Computed values

PBE run on YAl2N3 (#8) finished: cell volume per atom = 13.0 A^3/atom
AM05 run on YScGaN3 (#44), lattice fixed to that of YScAlN3 finished: directional harmonic mean hole mass ⟨1/mh*⟩⁻¹ = 0.426 m_e
PBE run on ordered In0.5Ga0.25Al0.25P0.5As0.5 (#6), Pm atomic arrangement with 46% mixed pairs finished: total energy with respect to the Pm configuration with 62% unlike-atom pairs = 20.18 meV per atom
PBE run on AgLi3Se2 (Cmme) finished: conduction-band effective mass = 0.36 m_e
r²SCAN run on WTi3Si4 (#25) finished: a-axis lattice constant = 3.003 Å, b = 8.127 Å, cell length c = 4.835 Å, crystallographic density Dx = 6.188 g/cm³, mean NN distance = 2.616 Å, smallest first-neighbour distance of tungsten = 2.592 Å
PBE run on BaTiN2 (P-6m2) finished: crystallographic density Dx = 4.761 g/cm³, mean NN distance = 2.382 Å, a-axis lattice constant = 4.246 Å, cell length c = 4.764 Å, average Ba-site bond length (5 nearest neighbors) = 2.424 Å
PBEsol run on HfZr2NbN4 (#160), -0.75% uniaxial deformation along [0001] finished: a-axis lattice constant = 3.188 Å, cell length c = 30.86 Å, crystallographic density Dx = 9.354 g/cm³, mean NN distance = 2.232 Å, smallest first-neighbour distance of niobium = 2.212 Å, distance from niobium to the furthest atom in its first coordination sphere = 2.240 Å
PBE run on spinel Sn3N4 (Fd-3m) (remark: doubtful: it includes the strain energy of another functional's geometry) finished: energy difference ΔE with respect to the P31c phase = -122.1 meV per atom
r²SCAN run on PdNiSi (P-62m) finished: ΔEf = -0.61 eV per atom
PBE run on ordered Ga0.6Al0.4As0.6Sb0.4 (#119) (remark: without LO-TO splitting) finished: highest phonon wavenumber at q = 0 (without LO–TO splitting) = 348 cm⁻¹
LAK run on Ca2TiSnO6 (#38) (remark: doubtful) finished: directional harmonic mean hole mass ⟨1/mh*⟩⁻¹ = 1.633 m_e
r2SCAN+D4 run on Sb2S3 (R-3m) finished: calculated band gap = 0.58 eV [experiment: Sb2S3 (antimonite, Pnma): band gap 1.7 eV]
PBE+D3(BJ) run on gallium selenide (GaSe) (#225) (remark: doubtful) finished: energy difference ΔE with respect to the P63mc phase = 146.4 meV per atom
PET-OMat-S (machine-learned potential) run on AlB2-type zirconium diboride (#191) finished: lowest ω_opt(Γ) (< 0 if imaginary) = 449.4 cm⁻¹
PBEsol run on B1 zinc telluride finished: cell volume per atom = 22.7 A^3/atom [experiment: ZnTe (F-43m): volume 28.08 Å³/atom (diffraction)]
LDA run on Ti5CN4 (#12) finished: ΔEf = -2.02 eV per atom
PBE+D3(BJ) run on SbSeS (#12) finished: directional harmonic mean hole mass ⟨1/mh*⟩⁻¹ = 0.351 m_e
LDA run on copper(I) chloride (CuCl) (#129) finished: calculated band gap = 0.91 eV [experiment: CuCl (F-43m): band gap 3.3 eV (at the zone centre)]
PBE run on Ba2SrZr3O9 (#65) (remark: doubtful: it includes the strain energy of another functional's geometry) finished: ΔEf = -3.26 eV per atom
PBEsol run on zinc-blende ZnSe finished: cell volume per atom = 22.4 A^3/atom [experiment: volume 22.55 Å³/atom (diffraction)]
B3LYP run on titanium dioxide (TiO2) (#137) finished: calculated band gap = 4.23 eV [experiment: TiO2 (tetragonal): band gap 3.05 eV]
PBE run on SbVC2 (#186) finished: cell volume per atom = 14.1 A^3/atom
PBE run on hafnium trialuminide (HfAl3) (#221), lattice fixed to that of HfRh3 finished: DOS near EF (about ±0.2 eV) = 0.413 states/eV per atom
PBE run on HfSSe, 2D slab, lattice fixed to that of MoSSe finished: E_vac − EF = 5.39 eV
PBEsol run on RbYOS (Pmm2) finished: a-axis lattice constant = 3.726 Å, b = 4.335 Å, cell length c = 6.845 Å, crystallographic density Dx = 3.341 g/cm³, mean NN distance = 2.432 Å
PET-OMat-S (machine-learned potential) run on B2S2Te (#109) finished: VRH shear modulus G = 55.54 GPa, Hill Young's modulus EH = 133.3 GPa, C11 = 161.2 GPa, C12 = 36.13 GPa, C13 = 30.15 GPa, C33 = 151.4 GPa
rSCAN run on InAuSb2 (P-4m2) finished: DOS near EF (about ±0.2 eV) = 0.474 states/eV per atom, mean Fermi speed = 7.161 10⁵ m/s
MACE-MPA-0 (machine-learned potential) run on TiBiRu2O6 (#146), +2% biaxial strain parallel to (11-20) finished: cell volume per atom = 11.9 A^3/atom
PBE run on wurtzite SiGe (P63mc), -2.4% biaxial strain in the (0001) plane finished: cell volume per atom = 21.2 A^3/atom
PBEsol run on WMoCo5Ir (#38) finished: calculated band gap = 0.00 eV
PBEsol run on Rb2CuSbCl6 (Fm-3m) finished: conduction-band effective mass = 0.36 m_e
PBE+D3 run on wurtzite mercury telluride finished: C44 = 9.27 GPa, Poisson's ratio (Voigt–Reuss–Hill average) = 0.374, longitudinal sound velocity vl (polycrystalline) = 2.638 km/s, polycrystalline shear wave velocity = 1.182 km/s, θD^el = 120.7 K [experiment: HgTe (F-43m): Poisson's ratio 0.344 (isotropic average of measured elastic constants), longitudinal speed of sound 2.76 km/s (298 K); HgTe (cubic, F-43m): Debye temperature 143 K]